Calculated properties

Compound	Symmetry	Method	Result	experiment
BeBr2	Ibam	HSE06	a-axis lattice constant 6.449 Å; b lattice parameter 11.491 Å; unit cell dimension c 5.562 Å	a = 5.569, b = 10.405, c = 5.543 Å (diffraction, on the paper's own axes)
double perovskite barium magnesium tungstate	Fm-3m, No. 225	PBEsol	a-axis lattice constant 8.073 Å	a = 8.134 Å (295 K, X-ray diffraction)